First-principles data

| Crystal | Space group | System | Functional | Remark | Result | expt. |
|---|---|---|---|---|---|---|
| Sn3Si5 (tin silicide) | P-43m | - | GGA-PBE | - | ΔEf 0.15 eV/atom | - |
| InGa2SbBi2 | P3m1 | - | LDA | - | density of electronic states g(E) within roughly 0.4 eV on either side of the Fermi level 0.112 states/eV per atom | - |
| TiSi | - | (010) film, about 8 Å thick | AM05 | - | density of electronic states g(E) within roughly 0.2 eV on either side of the Fermi level 0.829 states/eV per atom | - |
| Al3N2P | P3m1 | substitutional zinc impurity at the aluminum site (site 3 of 6), 1 in every 18 substituted | LAK | - | density of electronic states g(E) within roughly 0.4 eV on either side of the Fermi level 0.058 states/eV per atom | - |
| Mg2SnSiN4 | I-4 | neutral magnesium self-interstitial, calculated in a cell of 32 atoms | revPBE | - | computed width of the largest electronic gap close to EF 1.340 eV; computed E_gap (HOMO-LUMO) 0.765 eV | - |
| CsCl-type LiPb (110) | - | 17.6 Å slab | PBE+SOC | - | computed bandgap 0.00 eV | - |
| monoclinic AlNbO4 (100) | C2/m | 5.8 Å slab | GGA-PBE | doubtful: it includes the strain energy of another functional's geometry | surface formation energy 0.58 J m⁻² | - |
| 1T-HfSe2 | P-3m1 | freestanding sheet, 1-layer | PBE0@PBE | - | computed min. direct gap 3.088 eV | bulk HfSe2 (1T, P-3m1): smallest direct gap = 2.02 eV (reflectivity) |
| Pb2ZrNbO6 | Fm-3m | - | r²SCAN | - | volume per atom 13.9 Å3/atom | - |
| Si4GeSn3 | R3m | neutral silicon vacancy (site 3 of 4), 32-atom simulation cell, with respect to the elemental phases | LDA | doubtful: it includes the strain energy of another functional's geometry | E_f 1.59 eV | - |
| In2Al2As3Sb | R3m | neutral Sb vacancy, 32-atom cell, from the pure elements | MACE-MPA-0+D3(BJ) (machine-learned potential) | - | E_f 0.48 eV | - |
| CdZn5Te6 (cadmium zinc telluride) | P1 | substitutional arsenic impurity at the tellurium site (site 2 of 6), 1 in every 12 substituted | r²SCAN | - | cell length a 4.315 Å; b-axis lattice constant 7.529 Å; unit-cell edge length c 11.55 Å; doped-site bond distance d_avg, averaged over the 4 nearest neighbours 2.421 Å; volume change per atom -2.271 % | - |
| TiGeO4 | Cmmm | (010) surface, 12.9 Å film | PBE+U | - | electron affinity 5.92 eV | - |
| Sr2HfZrO6 (strontium hafnium zirconium oxide) | I4/m | - | GGA-PBE | - | cell length a 5.797 Å; unit-cell edge length c 8.364 Å; density 6.391 g/cm3; average nearest-neighbor distance 2.197 Å; minimum nearest-neighbour distance 2.082 Å | - |
| AlBP2 | P3m1 | (11-20) surface, 10.5 Å film | GGA-PBEsol | - | surface formation energy 0.59 J m⁻² | - |
| TiGeSi | C2/c | - | GGA-PBE | - | density of electronic states g(E) within roughly 0.2 eV on either side of the Fermi level 0.358 states/eV per atom | - |
| Ta2V intermetallic | I4/mmm | (110) slab, 11.2 Å slab | GGA-PBE | - | E_vac − EF 4.88 eV | - |
| In2Ga2AlP5 (indium gallium aluminum phosphide) | R3m | - | GGA-PBE | - | cell length a 4.019 Å; unit-cell edge length c 49.38 Å; density 3.974 g/cm3; average nearest-neighbor distance 2.427 Å; minimum nearest-neighbour distance 2.377 Å | - |
| Na6AsPS4Se4 | P1 | - | revTPSS | - | mh* (harmonic average over directions) 0.856 m_e | - |
| TiV3O8 (titanium vanadium oxide) | P2/m | - | GGA-PBE | - | density of electronic states g(E) within roughly 0.4 eV on either side of the Fermi level 0.460 states/eV per atom; electron spin polarization in an energy window around EF 89.51 %; max. atomic spin moment ms 0.945 μ_B | - |
| ScGa3Al2N6 | P3m1 | - | PW91 | - | computed width of the largest electronic gap close to EF 2.553 eV; computed E_gap (HOMO-LUMO) 2.553 eV | - |
| Mg2Ge2As3P | C2 | - | PBE+D3(BJ) | - | electron effective mass 0.08 m_e | - |
| wurtzite MgTe (10-10) | - | 16.0 Å slab | LDA | - | ionisation energy 6.14 eV | - |
| GaAl3N4 (gallium aluminum nitride) | P-42m | neutral aluminum vacancy (site 1 of 2), -3% biaxial (001) strain, 32-atom supercell, elemental reference states | SevenNet-l3i5 (machine-learned potential) | - | E_f 9.28 eV | - |